DFT results

1. tetragonal Mg$_2$CdZnO$_4$ (#121): HSE06 atomic volume 12.8 Å³/atom
2. Li5AgH4At2 (C222): PET-MAD-S 1.6 (machine-learned potential) atomic volume 15.8 Å³/atom
3. orthorhombic BaSi2 (Pnma), -2% uniaxial strain along [010]: r2SCAN atomic volume 29.3 Å³/atom; vs experiment: unstrained BaSi2 (Pnma): volume 29.03 Å³/atom (diffraction)
4. Na3TeF (Pm-3m): HSE06 atomic volume 20.6 Å³/atom
5. tetragonal Hf$_4$GaSi (#97): BEEF-vdW atomic volume 19.3 Å³/atom
6. wurtzite zinc oxide (#186): r2SCAN atomic volume 11.9 Å³/atom; vs experiment: volume 11.90 Å³/atom (298 K, diffraction)
7. La2Pd4PtAu3Ag2 (Pm): PBEsol atomic volume 18.6 Å³/atom
8. tetragonal AgAl (#129): HSE06 atomic volume 16.8 Å³/atom; vs experiment: AgAl (R-3m): volume 17.18 Å³/atom (diffraction)
9. orthorhombic Cs$_2$CdS$_2$ (#72): r2SCAN atomic volume 35.3 Å³/atom
10. tetragonal FrCsAt$_2$ (#123), -0.8% biaxial strain in the (001) plane: optB86b-vdW atomic volume 50.4 Å³/atom
11. Mg4AlSn (P4/mmm): PET-OMAD-S (machine-learned potential) atomic volume 24.8 Å³/atom
12. Mg3BAsO3 (P63/mmc): PBEsol atomic volume 13.5 Å³/atom
13. orthorhombic GaAlAs$_2$ (#25): PET-MAD-S 1.6 (machine-learned potential) atomic volume 22.9 Å³/atom
14. hexagonal RbCdP (#187): LDA atomic volume 27.7 Å³/atom
15. cubic cesium arsenide (#225): PET-OMAD-S (machine-learned potential) atomic volume 40.6 Å³/atom; vs experiment: Cs3As (P63cm): volume 46.77 Å³/atom (293 K, diffraction)
16. rhombohedral CuAgSn (#166): GAM atomic volume 21.5 Å³/atom
17. tetragonal MgZn$_2$Te$_3$ (#115): BEEF-vdW atomic volume 31.8 Å³/atom
18. cubic AuCu$_4$Sn (#216): PET-OMat-S (machine-learned potential) atomic volume 14.6 Å³/atom
19. tetragonal iron disilicide (#123), +2% uniaxial strain along [001]: LAK atomic volume 12.5 Å³/atom; vs experiment: unstrained FeSi2 (P4/mmm): volume 12.47 Å³/atom (diffraction)
20. WPt2 (Immm), at 4 GPa: PET-OMAD-S (machine-learned potential) atomic volume 14.8 Å³/atom
21. cubic InHgF$_3$ (#221): PBEsol atomic volume 18.4 Å³/atom
22. orthorhombic Y$_2$AuGe (#38): r²SCAN-L atomic volume 23.7 Å³/atom
23. trigonal Sc$_2$AgGa$_3$ (#156): MACE-MPA-0 (machine-learned potential) atomic volume 18.6 Å³/atom
24. CaSe (F-43m): PET-OMAD-S (machine-learned potential) atomic volume 34.4 Å³/atom